Q: What does PBEsol give for the Nb-Pt-Ni compound NbPtNi (No. 44) (lattice fixed to that of VPtNi)?
A: The density of states within about 0.2 eV of the Fermi energy is 0.595 states/eV per atom and the average v$_{F}$ is 5.148 10⁵ m/s.

Task: estimate the PBE result for MnP-type nickel monogermanide ((010) plane strained biaxially by -2%).
Answer: unit-cell parameter a 5.285 angstrom, cell parameter along the b axis 3.575 angstrom, cell parameter along the c axis 5.725 angstrom, density 8.064 g/cm³, average nearest-neighbor distance 2.344 angstrom and distance from nickel to the closest atom in its first coordination shell 2.344 angstrom
As measured, NiGe (Pnma) has a = 5.4, b = 3.45, c = 5.85 Å (powder, X-ray diffraction, on the paper's own axes).